Computed values

Calculations on KBa2SnBiH2(CN2) (space group P3m1) with r2SCAN+rVV10 yield a mean atomic volume of 26 Å³ per atom.

With r²SCAN, we obtain for TiNb₃ (space group No. 10) a mean atomic volume of 18 Å³ per atom.

With r2SCAN+rVV10, we obtain for InAlS2 (space group Cc) a mean atomic volume of 25 Å³ per atom.

With r²SCAN, we obtain for CsNbO₃ (space group No. 14) a mean atomic volume of 19 Å³ per atom. When CsNbO3 (P21/c) is measured, the volume is 18.67 Å³/atom (diffraction).

With r²SCAN, we obtain for antiperovskite Sc3InB (space group Pm-3m) (no spin) a mean atomic volume of 21 Å³ per atom. In experiments on Sc3InB (Pm-3m), the volume is 18.96 Å³/atom (diffraction).

With HSE, we obtain for LiZnInP₂ (space group No. 115) a mean atomic volume of 20 Å³ per atom.

With GGA-PBEsol, we obtain for Mg₂CuAl₃ (space group No. 194) a mean atomic volume of 17 Å³ per atom.

Calculations on AsSe (space group I4/mmm) with rev-vdW-DF2 yield a mean atomic volume of 23 Å³ per atom. Measurements on AsSe (P21/c) find a volume of 26.68 Å³/atom (diffraction).

With r²SCAN, we obtain for Na₂Mg₂Al(PO₄)₃ (space group No. 5) a mean atomic volume of 14 Å³ per atom.

Calculations on ZnAlAsTe (space group No. 31) with r²SCAN yield a mean atomic volume of 26 Å³ per atom.

Calculations on (SF₃)(BF₄) (space group No. 198) with optB86b-vdW yield a mean atomic volume of 14 Å³ per atom. In experiments on (SF3)(BF4) (Pnma), the volume is 13.77 Å³/atom (diffraction).

With r2SCAN+rVV10, we obtain for HgGa2S2 (space group C2/m) a mean atomic volume of 23 Å³ per atom.

With r²SCAN, we obtain for WSiO5 (space group Pnma) a mean atomic volume of 14 Å³ per atom.

With r²SCAN, we obtain for SrAl₃Si (space group No. 107) a mean atomic volume of 21 Å³ per atom.

With r2SCAN+U, we obtain for MgVSiO4 (space group P4122) a mean atomic volume of 10 Å³ per atom.

Calculations on Na₃CrF₆ (space group No. 148) with HSE yield a mean atomic volume of 13 Å³ per atom. In experiments on Na3CrF6 (P21/c), the volume is 12.39 Å³/atom (diffraction).